Within PBEsol, F<sub>8</sub>HgSr<sub>3</sub> (Pm-3m) is found to have a longitudinal acoustic velocity (polycrystalline average) of 4.602 km s⁻¹, a transverse wave speed c<sub>T</sub> in a polycrystalline solid of 2.226 km s⁻¹ and a θ<sub>D</sub> from elastic constants of 298.4 K.
CoNiP<sub>4</sub>W<sub>2</sub> (P-3m1) was studied in PBEsol, where its E<sub>form</sub> equals -0.61 eV per atom.
GeO<sub>8</sub>Si<sub>2</sub>Ti (Immm) (+0.8% biaxial strain in the (001) plane) was studied in PBEsol, where its E<sub>strained</sub> − E<sub>unstrained</sub> equals 2.663 meV atom⁻¹ and its ⟨σ<sub>∥</sub>⟩ (tension positive) equals 5.910 GPa.
Within HSE06+D3, F<sub>2</sub>HfO<sub>6</sub>P<sub>2</sub> (P-3m1) is found to have a computed minimum vertical band gap of 6.740 eV.
Within PBEsol, CuMoZr<sub>2</sub> (P4/mmm) is found to have an E<sub>form</sub> of -0.11 eV per atom.
Within CHGNet 0.3.0 (machine-learned potential), Al<sub>3</sub>Ni<sub>5</sub> (Cmmm) (remark: doubtful: it relaxed to a cell whose proportions differ from the given one's by over 8%; without LO-TO splitting) is found to have a highest-frequency Γ mode without LO–TO splitting of 367 cm^-1.
Within PBEsol, In<sub>2</sub>NTi<sub>2</sub> (R-3m) is found to have an elastic constant C<sub>33</sub> of 231.8 GPa, an elastic constant C<sub>44</sub> of 49.71 GPa, a Drude ħω_p (rms average over x, y and z) of 3.815 eV, a free-carrier plasma energy in the ab plane of 4.339 eV, an ω<sub>p</sub> ∥ c of 2.451 eV and a (ρλ)_avg over directions of 17.03 10⁻¹⁶ Ω m².
Within HSE06, C<sub>2</sub>N<sub>2</sub>NiSSe (Cm) (-1.5% uniaxial strain along [010]) is found to have a largest on-site spin moment of 1.544 μ_B.
Within r2SCAN, Cd<sub>2</sub>MgSeTe<sub>2</sub> (Cm) is found to have a frequency of the lowest Γ-point optical mode (negative values denote imaginary frequencies) of 39.74 cm^-1, a mean κ<sub>lat</sub> (T = 300 K) of 4.689 W/(m·K) and a lattice thermal conductivity (κ<sub>xx</sub> + κ<sub>yy</sub> + κ<sub>zz</sub>)/3 at 300 K with one isotope per element of 4.780 W/(m·K).
Within HSE06+D3(BJ), BiSbTe<sub>3</sub> (Pmn2<sub>1</sub>) is found to have a computed minimum vertical band gap of 0.956 eV.
AgAuSn<sub>8</sub> (C222) (-2% biaxial strain in the (100) plane) was studied in r2SCAN+SOC, where its DOS within ~0.2 eV of E<sub>F</sub> equals 0.443 states/eV per atom and its ⟨σ<sub>∥</sub>⟩ (tension positive) equals -1.370 GPa.
In4GaP2As3 (R3m) was studied in PET-OMat-S (machine-learned potential), where its bulk modulus equals 52 GPa.
Within r2SCAN, Cu<sub>5</sub>Sc (F-43m) (remark: without LO-TO splitting) is found to have a highest-frequency Γ mode without LO–TO splitting of 352 cm^-1.
Within PBEsol, CoRu<sub>5</sub>W<sub>2</sub> (I4/mmm) is found to have an elastic constant C<sub>33</sub> of 466.5 GPa, an elastic constant C<sub>44</sub> of 240.0 GPa, a highest phonon frequency at q = 0 for the cell used in the calculation of 269.7 cm^-1, a polycrystalline Poisson's ratio ν (Hill average) of 0.282, a longitudinal acoustic velocity (polycrystalline average) of 6.248 km s⁻¹ and a transverse wave speed c<sub>T</sub> in a polycrystalline solid of 3.441 km s⁻¹.
Fr<sub>2</sub>I<sub>6</sub>KY (Fm-3m) was studied in SCAN+rVV10, where its atomic volume equals 49.4 Å³ per atom.
Within MACE-MPA-0 (machine-learned potential), Co<sub>2</sub>Ni<sub>2</sub>Ru (R-3m) (-0.8% biaxial strain in the (0001) plane) is found to have a frequency of the lowest Γ-point optical mode (negative values denote imaginary frequencies) of 81.40 cm^-1.
Co<sub>2</sub>NiP<sub>6</sub>Si<sub>3</sub> (C2) was studied in r2SCAN, where its atomic volume equals 16.5 Å³ per atom.
BCu2InSeTe3 (P1) was studied in PBEsol (remark: doubtful), where its static dielectric constant ε<sub>0</sub> equals 15.1.
Within GW (G0W0 from r2SCAN), CuPSr (F-43m) is found to have a computed minimum vertical band gap of 0.618 eV.
Within LDA (VWN), CuRh<sub>2</sub>Zr<sub>3</sub> (P4/mmm) is found to have a DOS within ~0.4 eV of E<sub>F</sub> of 0.877 states/eV per atom.
Within SOGGA11, Cu<sub>2</sub>P<sub>2</sub>Zr (P-3m1) (remark: without LO-TO splitting) is found to have a highest-frequency Γ mode without LO–TO splitting of 328 cm^-1.
Within r2SCAN, Mg<sub>2</sub>SnTe<sub>3</sub> (Immm) is found to have an electron band mass of 0.26 m_0.
InMg<sub>5</sub>Si (P4/mmm) was studied in r2SCAN, where its density equals 2.846 g cm⁻³, its average nearest-neighbour interatomic distance equals 2.877 Å, its a equals 4.476 Å, its c-axis lattice parameter equals 7.701 Å and its mean bond length between the Si site and its 8 nearest neighbours equals 2.764 Å.
CdZnSn2As4 (I-4) (at 6 GPa) was studied in PBE0-1/3, where its computed bandgap equals 2.03 eV.
dititanium nitride (Ti<sub>2</sub>N) (P-3m1) was studied in MACE-MPA-0 (machine-learned potential) (remark: doubtful: the cell is unstable against strain in DFT), where its G<sub>VRH</sub> equals 66.21 GPa, its VRH Young's modulus equals 176.2 GPa, its elastic constant C<sub>11</sub> equals 353.5 GPa, its elastic constant C<sub>12</sub> equals 83.23 GPa, its elastic constant C<sub>13</sub> equals 81.96 GPa and its elastic constant C<sub>33</sub> equals 359.3 GPa.
Within r2SCAN, rock-salt ScN (Fm-3m) (+3% uniaxial strain along [111]) is found to have an atomic volume of 11.6 Å³ per atom. Experimentally, unstrained ScN (Fm-3m) has a volume of 11.46 Å³/atom (diffraction).
Within SevenNet-l3i5 (machine-learned potential), Na<sub>2</sub>S<sub>4</sub>SnZr (P2/m) is found to have an atomic volume of 22.8 Å³ per atom.
CuOSc<sub>2</sub> (R3m) was studied in r2SCAN, where its DOS within ~0.2 eV of E<sub>F</sub> equals 0.666 states/eV per atom and its mean magnitude of the group velocity on the Fermi surface equals 2.338 10⁵ m/s.
La2InSi (Amm2) was studied in TPSS, where its DOS within ~0.2 eV of E<sub>F</sub> equals 1.019 states/eV per atom and its mean magnitude of the group velocity on the Fermi surface equals 2.258 10⁵ m/s.
BaBiLi (P4/nmm) was studied in SevenNet-l3i5 (machine-learned potential) (remark: without LO-TO splitting), where its highest-frequency Γ mode without LO–TO splitting equals 292 cm^-1.
Within HSE06, GeSi<sub>2</sub> (Imma) is found to have a computed minimum vertical band gap of 1.571 eV.
Within HSE12+SOC, In<sub>2</sub>O<sub>6</sub>W (P-31m) is found to have a bulk modulus of 226 GPa.